Calculations on CsCl-type CaTe with hybrid DFT (HSE06) yield a volume of 30 Å³ per atom. Experiment gives CaTe (Fm-3m) a volume of 31.93 Å³/atom (diffraction).

Calculations on O6PbSnSr2 (Cm, monoclinic) with r2SCAN+rVV10 yield a volume of 15 Å³ per atom.

Calculations on O8P2SrTa (C2/m, monoclinic) ((001) biaxial strain, ε = +2%) with hybrid DFT (HSE06) yield a volume of 14 Å³ per atom.

Calculations on AgSbSn2 (P4/mmm, tetragonal) with r2SCAN+rVV10+SOC yield a volume of 24 Å³ per atom.

With vdW-DF-cx, we obtain for RbGaH4 (F-43m) a volume of 18 Å³ per atom.

Calculations on Ni2Si2V (I4/mmm, tetragonal) with DFT-PBEsol yield a volume of 12 Å³ per atom.

With DFT (r2SCAN), we obtain for GaLuTi (P4/nmm, tetragonal) a volume of 20 Å³ per atom.

With SevenNet-0 (machine-learned potential), we obtain for CoLaSi (P4/nmm, tetragonal) a volume of 20 Å³ per atom.

Calculations on GeLaO6Ta (P-31c, trigonal) with DFT-PBEsol yield a volume of 13 Å³ per atom.

Calculations on CoFeTa4 (I422, tetragonal) with TM yield a volume of 15 Å³ per atom.

With SevenNet-0 (machine-learned potential), we obtain for CuF6LiSr (P312, trigonal) (+0.75% strain applied along the [1-100] axis) a volume of 14 Å³ per atom.

Calculations on Al3As7Ga2In2 (R3m, rhombohedral) with DFT (r2SCAN) yield a volume of 24 Å³ per atom.

Calculations on AuCu6Ge (P-6m2, hexagonal) with DFT-PBEsol yield a volume of 13 Å³ per atom.

With PET-OMAD-S (machine-learned potential), we obtain for rocksalt NZr (Fm-3m, cubic) a volume of 12 Å³ per atom. In the lab, it shows a volume of 11.99 Å³/atom (diffraction).

Calculations on AlO3Y (P6_3cm, hexagonal) with DFT (r2SCAN) yield a volume of 12 Å³ per atom. Experimentally, AlO3Y (P63/mmc) has a volume of 12.34 Å³/atom (diffraction).

Calculations on Al3Pt4Ti (I4/mmm, tetragonal) with MACE-MPA-0 (machine-learned potential) yield a volume of 15 Å³ per atom.

With DFT (r2SCAN), we obtain for Au2F8LiNa (C2/m, monoclinic) ((001) biaxial strain, ε = +1.2%) a volume of 14 Å³ per atom.

With DFT-PBEsol, we obtain for AuCaPtSr (F-43m, cubic) a volume of 23 Å³ per atom.

Calculations on SSeSi (P2/m, monoclinic) with DFT (LDA) yield a volume of 19 Å³ per atom.

Calculations on MoTa2 (P-3m1, trigonal) with SevenNet-l3i5 (machine-learned potential) yield a volume of 17 Å³ per atom.

With hybrid DFT (HSE06), we obtain for InPtSc (P-62m, hexagonal) a volume of 19 Å³ per atom.

With OFR2, we obtain for Cr3Si (Pm-3n) a volume of 11 Å³ per atom. Measurements on Cr3Si (Pm-3n) find a volume of 11.81 Å³/atom (diffraction).

Calculations on MoTa7 (P4/mmm, tetragonal) with DFT-PBEsol yield a volume of 17 Å³ per atom.

Calculations on Ca5B3O9F (Cm) with MACE-MPA-0 (machine-learned potential) yield a volume of 13 Å³ per atom. Experimentally, it has a volume of 12.59 Å³/atom (diffraction).